DFT results

V5MnFe4 [P4/mmm] was studied in AM05, where its density of electronic states g(E) within roughly 0.2 eV on either side of the Fermi level equals 1.133 states/eV per atom, its spin polarisation near the Fermi level equals 48.93 % and its max. atomic spin moment m_s equals 1.425 μB.
Experiment gives unstrained BaMn2Ge2 (I4/mmm) an ordered moment of 3.66 μB (for Mn, 2 K, neutron powder diffraction). BaMn2Ge2 [I4/mmm] (+2% biaxial strain in the (001) plane) was studied in WC, where its density of electronic states g(E) within roughly 0.2 eV on either side of the Fermi level equals 0.693 states/eV per atom, its spin polarisation near the Fermi level equals -30.96 % and its max. atomic spin moment m_s equals 2.305 μB.
antiperovskite Sc3InN [Pm-3m] (+1.5% uniaxial strain along [001]) was studied in AM05, where its density of electronic states g(E) within roughly 0.2 eV on either side of the Fermi level equals 0.494 states/eV per atom.
ordered Ta2.5Nb0.5CAs [Amm2] was studied in DFT (r2SCAN) (remark: doubtful), where its density of electronic states g(E) within roughly 0.2 eV on either side of the Fermi level equals 0.449 states/eV per atom.
AgAl2Te4 [P-42m] was studied in DFT (LDA), where its density of electronic states g(E) within roughly 0.2 eV on either side of the Fermi level equals 0.445 states/eV per atom, its Hill-averaged shear modulus G_H equals 13.35 GPa, its Young's modulus (Voigt–Reuss–Hill average) equals 35.80 GPa, its single-crystal elastic constant C11 equals 52.84 GPa, its single-crystal elastic constant C12 equals 38.45 GPa and its single-crystal elastic constant C13 equals 25.82 GPa.
Within WC+SOC, In3Au2P5 [P4/mmm] (on the lattice of In3Ga2P5) is found to have a density of electronic states g(E) within roughly 0.2 eV on either side of the Fermi level of 0.463 states/eV per atom.
Bi2AsS [R-3m] was studied in DFT (r2SCAN), where its density of electronic states g(E) within roughly 0.2 eV on either side of the Fermi level equals 0.494 states/eV per atom and its mean Fermi velocity ⟨v_F⟩ equals 8.503 10⁵ m/s.
NbTe3 [Cmcm] was studied in rVV10, where its density of electronic states g(E) within roughly 0.2 eV on either side of the Fermi level equals 0.479 states/eV per atom, its Hill-averaged shear modulus G_H equals 22.37 GPa, its Young's modulus (Voigt–Reuss–Hill average) equals 56.89 GPa and its ν_H equals 0.272.
Cr2TaMoC4 [Pmm2] was studied in N12, where its density of electronic states g(E) within roughly 0.2 eV on either side of the Fermi level equals 0.502 states/eV per atom.
Within rev-vdW-DF2, Y3PdCd2 [P-3m1] is found to have a density of electronic states g(E) within roughly 0.2 eV on either side of the Fermi level of 0.634 states/eV per atom.
Within r²SCAN-L, ordered PbNb0.5Ta0.5O3 [P4/mmm] (at 8 GPa) is found to have a density of electronic states g(E) within roughly 0.2 eV on either side of the Fermi level of 0.415 states/eV per atom.
TaIr3Ga2 [P4/mmm] (at 5 GPa) was studied in hybrid DFT (HSE06), where its density of electronic states g(E) within roughly 0.2 eV on either side of the Fermi level equals 0.217 states/eV per atom, its Hill-averaged shear modulus G_H equals 133.1 GPa, its Young's modulus (Voigt–Reuss–Hill average) equals 347.5 GPa, its single-crystal elastic constant C12 equals 187.3 GPa, its single-crystal elastic constant C13 equals 212.9 GPa and its single-crystal elastic constant C33 equals 452.1 GPa.